Simulation summary

According to mBEEF, Bi replacing Ca (BiCa) in kutnahorite (CaMnC2O6) (1 in 4) has a calculated max. energy gap near EF of 2.239 eV and a calculated electronic gap between occupied and empty levels of 0.000 eV. According to DFT (PBEsol), Sr replacing Na (SrNa) in NaBeAs (P63/mmc) (1 in 8) has a substitutional energy of -0.62 eV. At the HSE06 hybrid DFT level, the (100) surface of Rh2InSn (I4/mmm) (6.5 Å film) (remark: doubtful: it includes the strain energy of another functional's geometry) shows a surface formation energy of 1.10 J/m2. At the HISS level, the (110) surface of TaW2Mo8 (C2/m) (12.4 Å film) shows a calculated bandgap of 0.00 eV. At the r2SCAN meta-GGA level, V8In (C2/m) shows an average DOS within approximately ±0.4 eV of the Fermi level of 1.184 states/eV per atom. At the SCAN level, ordered LiHf0.5Zr1.5N3 (Cm) (remark: doubtful: it includes the strain energy of another functional's geometry) shows an enthalpy of formation of -1.74 eV per atom. At the PET-MAD-S 1.6 (machine-learned potential) level, S replacing P (SP) in BaYP2O8 (P-3m1) (1 in 6) shows a substitutional energy of 1.11 eV. At the r2SCAN meta-GGA level, ordered Hg0.75Zn0.25Te (R3m) shows a cell parameter a of 4.565 Å, a c lattice constant of 44.85 Å, a crystallographic density Dx of 7.246 g/cm^3, a mean nearest-neighbour distance of 2.770 Å and a minimum interatomic distance of 2.648 Å. According to HISS, a (110)-oriented slab of AuAg6Zn2 (about 11 Å thick (on the ordered crystal's own axes), with In for the outermost Ag) has an average DOS within approximately ±0.2 eV of the Fermi level of 0.268 states/eV per atom. According to r2SCAN meta-GGA, As replacing Si (AsSi) in SrRhGeSi2 (I4mm) (1 in 10) has an average DOS within approximately ±0.4 eV of the Fermi level of 0.335 states/eV per atom. According to PET-OMat-S (machine-learned potential), Hf2ZrNi3Ga3 (Amm2) has an enthalpy of formation of -0.64 eV per atom. At the r2SCAN meta-GGA level, RuTlF6 (R-3) shows a cell parameter a of 5.524 Å and a c lattice constant of 15.47 Å. In the lab, it shows a = 7.6 Å (powder XRD). According to HSE06 hybrid DFT, C replacing N (CN) (next to 1 B) in La2YNi2B2N3 (I4/mmm) (1 in 15) has an average DOS within approximately ±0.4 eV of the Fermi level of 0.264 states/eV per atom. At the HSE06 hybrid DFT level, Al substituting for Cd in CsAgCdTe2 (I-4m2) (1 in 5) (remark: doubtful: it includes the strain energy of another functional's geometry) shows a substitutional energy of 1.23 eV. At the DFT (PBEsol) level, Rh replacing Ta (RhTa) in tantalum pentoxide (Cmmm) (1 in 12) shows a M_tot per cell of 2 μB and a highest spin magnetic moment among all atomic sites of 0.666 μB. At the HSE06 hybrid DFT level, a neutral vacant C site (VC) (next to 1 Mo, 2 Ti and 3 Zr) in Zr2TiMoC4 (C2/m) (32-atom cell) shows an average DOS within approximately ±0.4 eV of the Fermi level of 0.228 states/eV per atom. At the SOGGA level, a neutral Te-on-Sn antisite in La4SnPTe2 (P2/m) (32-atom cell, from the pure elements) (remark: doubtful: it includes the strain energy of another functional's geometry) shows an E_f of -1.76 eV. According to HSE12s, the (010) surface of TaW2Mo4 (Cm) (4.7 Å film) has an average DOS within approximately ±0.2 eV of the Fermi level of 0.756 states/eV per atom. At the r2SCAN+D3(BJ) level, a freestanding sheet of Ge3AsP2 (C2/m) (2 layers) shows an effective mass of electrons of 0.29 m_e. At the DFT (PBEsol) level, a neutral Ge antisite on the Si site (GeSi) (site 3 of 7) in Si7C3Ge4 (Cm) (42-atom cell, from the pure elements) shows an E_f of 0.35 eV. According to r2SCAN meta-GGA, Hf replacing Ta (HfTa) in beta-TaNO (P21/c) (1 in 8) (remark: doubtful) has a substitutional energy of 0.40 eV. According to HSE06 hybrid DFT, a neutral vacant In site (VIn) (site 1 of 5) in In5Al2P4Sb3 (Cm) (42-atom cell) has a calculated electronic gap between occupied and empty levels of 0.000 eV. At the r2SCAN meta-GGA level, the (100) surface of Y5AuSe4 (I4/m) (13.6 Å film) shows a WF of 2.76 eV. At the BEEF-vdW level, the (10-10) surface of CmCl3 (P63/m) (12.7 Å film) shows a highest spin magnetic moment among all atomic sites of 6.691 μB. At the r2SCAN meta-GGA level, the (001) surface of orthorhombic LaYO3 (Pnma) (5.8 Å film) shows an ionization potential (IP) of 5.40 eV. According to HSE06 hybrid DFT, the (001) surface of ScCo4Sn2Ge4 (I-42m) (4.1 Å film) (remark: doubtful: it includes the strain energy of another functional's geometry) has a surface formation energy of 1.61 J/m2. At the r2SCAN meta-GGA level, the (10-11) surface of Li2CaAg2As2 (R-3m) (11.2 Å film) shows an ionization potential (IP) of 3.63 eV. According to mBEEF, ordered ScAs0.25P0.25Sb0.5 (P4/mmm) has a calculated bandgap of 0.00 eV. At the rev-vdW-DF2 level, L12 FePd3 (remark: doubtful: the average over energy may be far from the value at the Fermi level itself, and can even change the other way) shows an average DOS within approximately ±0.4 eV of the Fermi level of 1.084 states/eV per atom and a spin polarization near the Fermi level of -51.70 %. According to DFT (PBEsol), Ti2Ge (P63/mmc) has an enthalpy of formation of -0.64 eV per atom. At the r2SCAN meta-GGA level, CsCuS (Cmcm) shows an atomic volume of 33.8 Å^3/atom. According to DFT (PBEsol), Hf6NiTe2 (P31m) has an average DOS within approximately ±0.4 eV of the Fermi level of 0.634 states/eV per atom.